GGA-PBEsol gives PrPt in Cmcm a volume of 23.9 Å³/atom.
r²SCAN gives NiPdO4 in P2/c a calculated least direct gap of 1.32 eV.
r²SCAN gives Rb3K5Nb8N16 in P1 a formation energy of -1.00 eV/atom.
r²SCAN gives K2Pd3Sb in R-3m a formation energy of -0.38 eV/atom.
DD-r2SCANH gives aluminum orthovanadate in P-1 a calculated band gap of 6.02 eV.
r2SCAN+rVV10 gives the (121) β-MoNi4 surface (spin-restricted) a work function of 5.13 eV.
As measured, ThOS (P4/nmm) has a band gap of 2.22 eV (single crystal, single-crystal optical absorption) and a density of 8.78 g/cm³ (tetragonal). HSE gives ThOS in P4/nmm a calculated least direct gap of 2.00 eV, a density of 8.80 g/cm³ and an energy above competing phases of -99 meV/atom.
r2SCAN+rVV10 predicts that the (001) surface of HfSnS3 in Pnma has an ionization potential of 5.69 eV.
r2SCAN+rVV10 predicts that thallium(I) tetrafluoroborate in Pnma has a hole self-trapping energy of 1.54 eV, a depth of the self-trapped hole's level of 3.47 eV and a hole hopping barrier of 0.59 eV.
r²SCAN gives Pd4InAl3 in P21 a density of 8.44 g/cm³, an energy above competing phases of 25 meV/atom, a cohesive energy of 4.51 eV/atom and a states at Fermi level of 0.24 per eV per atom.
r²SCAN predicts that the (111) LiPtAl2 surface in Fm-3m has a surface energy of 1.27 J/m2.
DD-RSH-CAM predicts that Hg4Se3S5O28 in P1 has a calculated band gap by DD-RSH-CAM of 6.34 eV.
Measurements on Nb3Sn (Pm-3n) find a density of 8.92 g/cm³. r²SCAN gives A15 niobium stannide in Pm-3n a density of 8.85 g/cm³, an energy above competing phases of -69 meV/atom, a cohesive energy of 5.87 eV/atom and a states at Fermi level of 1.38 per eV per atom.
r²SCAN gives Rb4HfO4 in P-1 a volume of 22.8 Å³/atom.
r²SCAN gives FeAl2Te4 in I-4 a magnetic moment of 0.00 μB/atom.
r2SCAN+rVV10 gives CrCl2 in C2/m a calculated band gap of 1.19 eV.
r²SCAN gives CoAl3 in Pnma a magnetic moment of 0.00 μB/atom.
r2SCAN+rVV10 predicts that YPt in Pm-3m has a magnetic moment of 0.00 μB/atom.
As measured, MgZnO2 (alloy, P63mc) has a band gap of 4.5 eV (film). HSE gives MgZnO2 in R-3m a calculated band gap of 4.47 eV.
r²SCAN predicts that EuSiF6 in R-3m has a formation energy of -3.75 eV/atom.
VASP (PBEsol) gives a crystal of germanium grown at 600 °C with gallium impurities at a density of 10^15.1 cm⁻³ a log10 of the holes per cm³ of 18.78, an acceptor level of 0.00790 eV and a supersaturation of -1.61 eV.
r2SCAN+rVV10 predicts that indium tellurate in P312 has a formation energy of -1.56 eV/atom.
RPBE gives the (001) PrNiAs2 surface in Cmme an adsorption energy of C by RPBE of 3.27 eV, an adsorption energy of CH3 by RPBE of 1.30 eV and an adsorption energy of C less that of CH3 by RPBE of 1.97 eV.
r²SCAN gives LaPtGeSi2 in Imm2 a volume of 19.0 Å³/atom.